Calculated properties

formula & symmetry & system & functional & remark & result & expt. \\
\hline
monoclinic ZrSi$_5$C$_2$Ge$_4$ & Pm & - & GGA-PBEsol & - & volume per atom 17 Å³/atom & - \\
trigonal ordered In$_{0.5}$Al$_{0.5}$N & P3m1 & in the unit cell of ScAlN$_2$ & revPBE & - & calculated minimum direct band gap 0.954 eV & In0.5Al0.5N (alloy, wurtzite, P63mc): optical gap 2.56 eV (film, sputtered on sapphire, degenerate n-type 10^20-10^21 cm-3, Burstein-Moss shifted) \\
monoclinic TiSi$_2$O$_6$ & C2 & +1% biaxial strain parallel to (100) & GGA-PBEsol & doubtful & average electron effective mass 5.03 m₀ & - \\
Sn3CO8 & C2 & - & HSE06@PBE & - & calculated minimum direct band gap 3.549 eV & - \\
trigonal Ti$_3$Nb$_3$Al$_2$C$_4$ & P$\bar{3}$m1 & (0001) biaxial strain, ε$_∥$ = +2%, ε$_⊥$ = 0 & PET-OMAD-S (machine-learned potential) & - & ΔE vs. the undeformed cell 12.32 meV per atom; half-trace of the in-plane stress tensor (compression negative) 7.360 GPa & - \\
monoclinic zirconium oxide & P2$_1$/c & - & r²SCAN+rVV10 & - & volume per atom 12 Å³/atom & volume 11.72 Å³/atom (diffraction) \\
β′-AgZn & Pm-3m & - & LDA & - & single-crystal elastic constant C44 81.81 GPa; Poisson's ratio ν$_H$ in the Hill approximation 0.407 & C44 54.8 GPa (ultrasonic pulse-echo data of Matsuo 1980) \\
rhombohedral ordered HgTe$_{0.5}$S$_{0.5}$ & R$\bar{3}$m & in the unit cell of Ga$_2$TeS & GGA-PBEsol & - & density of electronic states g(E) within roughly 0.2 eV on either side of the Fermi level 0.479 states/eV per atom; mean carrier speed at the Fermi energy 7.201 10⁵ m/s & - \\
orthorhombic titanium monosilicide & Cmmm & +1.6% biaxial strain parallel to (010) & GGA-PBEsol & - & longest Si bond length in the first coordination shell 2.777 Å; out-of-plane strain normal to (010) -2.391 % & - \\
LaAgSTe & P21/c & +0.8% biaxial strain in the (010) plane & GGA-PBE & - & cell parameter a 6.769 Å; b-axis lattice constant 7.825 Å; length of lattice vector c 7.853 Å; mass per unit volume 6.515 g/cm^3; avg. NN distance r$_{NN}$ 2.699 Å; minimum first-shell distance around La 2.957 Å & - \\
monoclinic Al$_4$N$_3$P & Pm & - & GGA-PBE & - & volume per atom 13 Å³/atom & - \\
orthorhombic MgFeF$_4$ & Cmmm & - & PBE+U & - & magnetic moment per atom 0.7 μB per atom & - \\
hexagonal Mg$_2$MoAs$_2$F & P$\bar{6}$m2 & - & GGA-PBE & - & E$_{form}$ -0.9 eV atom⁻¹ & - \\
rhombohedral Pb$_7$S$_4$Se$_3$ & R$\bar{3}$m & ordered, space group R$\bar{3}$m, 29% unlike pairs & RPBE & - & volume per atom 29 Å³/atom & - \\
Au2CuSn & P-6m2 & - & rev-vdW-DF2 & - & density of electronic states g(E) within roughly 0.2 eV on either side of the Fermi level 0.341 states/eV per atom; mean carrier speed at the Fermi energy 9.248 10⁵ m/s & - \\
InCuO & P2/c & +1.5% uniaxial strain along [100] & GGA-PBEsol & - & density of electronic states g(E) within roughly 0.4 eV on either side of the Fermi level 0.242 states/eV per atom; ΔE vs. the undeformed cell 0.177 meV per atom & - \\